First-principles data

Within HSE06@PBE, ordered Ga₀.₅Al₀.₅N [P3m1, no. 156] (P3m1 ordering, 25% unlike pairs) is found to have a calculated bandgap energy of 4.10 eV.
A 2D slab of InTe was studied in HSE06@PBE, where its calculated bandgap energy equals 2.00 eV.
HfZnO₃ [R32, no. 155] was studied in HSE06 hybrid DFT, where its calculated bandgap energy equals 5.18 eV.
InGa3Al2Sb6 [P3m1] was studied in DFT (PBE), where its calculated bandgap energy equals 0.00 eV.
Within PBE0@PBE, GeBi₃SbSe₇ [P3m1, no. 156] (remark: doubtful: the step to a band edge, which was taken from another method's bands, may not hold here) is found to have a calculated bandgap energy of 0.90 eV.
InF3 [R-3c] was studied in GW (G0W0@PBE), where its calculated bandgap energy equals 7.21 eV. As measured, it has a band gap of 8.2 eV.
Within HSE06@PBE, a 2D slab of GeBrI is found to have a calculated bandgap energy of 3.06 eV.
Within HSE06+SOC, a sheet of GeSSe is found to have a calculated bandgap energy of 0.58 eV.
ordered Sn₀.₅Ge₀.₅Sb₂Se₄ [Cm, no. 8] was studied in DFT (PBE), where its calculated bandgap energy equals 0.19 eV.
Within DFT (PBE), RbAu [Pm-3m] is found to have a calculated bandgap energy of 0.41 eV.
Within r2SCAN meta-GGA, ordered Zr₀.₅Ti₀.₅SnSe₄ [P2/m, no. 10] is found to have a calculated bandgap energy of 0.00 eV.
Within DFT-LDA, Cu₁₀Hg₂Sb₄S₁₃ [I4̄2m, no. 121] (+2% (001) biaxial strain) is found to have a calculated bandgap energy of 0.18 eV.
cubic perovskite CsCdBr₃ was studied in HSE06 hybrid DFT, where its calculated bandgap energy equals 1.91 eV. Measurements on CsCdBr3 (P63/mmc) find an optical gap of 4.1 eV (experimental value quoted from earlier work).
ordered W₀.₅Mo₀.₅SeTe [P3m1, no. 156] (+3% equibiaxial strain in (0001), other strain components zero) was studied in HSE06 hybrid DFT, where its calculated bandgap energy equals 0.71 eV.
Within DFT (PBEsol), RbKAl2H8 [Cmmm] is found to have a calculated bandgap energy of 2.15 eV.
Ga₅AlAs₆ [R3, no. 146] was studied in r2SCAN meta-GGA, where its calculated bandgap energy equals 1.09 eV.
Within HSE06+D3(BJ), BeSO₄ [I4̄, no. 82] is found to have a calculated bandgap energy of 9.04 eV.
rock-salt SnSb [Fm3̄m, no. 225] (uniaxial strain ε = +1% along [111]) was studied in optB86b-vdW, where its calculated bandgap energy equals 0.00 eV. In the lab, unstrained SnSb (alloy, R-3m) shows a band gap of 0 eV (metallic, no gap).
Within GW (G0W0@LDA), GeSi₅ [P3m1, no. 156] is found to have a calculated bandgap energy of 1.03 eV.
Within BLYP, Cd₂SbI [R3̄m, no. 166] is found to have a calculated bandgap energy of 0.00 eV.
Within rVV10, AlBAs₂ [P3̄m1, no. 164] is found to have a calculated bandgap energy of 0.00 eV.
Within PBE+D3(BJ), ordered In₀.₅Ga₀.₂₅Al₀.₂₅As [Pm, no. 6] (remark: doubtful: the gap is so narrow that the bands may be crossed or inverted) is found to have a calculated bandgap energy of 0.02 eV.
Within r2SCAN meta-GGA, Hf2W2AlC3 [P-3m1] (+1.5% biaxial strain in the (0001) plane) is found to have a calculated bandgap energy of 0.00 eV.
TiIrO4 [Cmmm] (+3.6% shear strain between [010] and [100]) was studied in LAK, where its calculated bandgap energy equals 0.00 eV.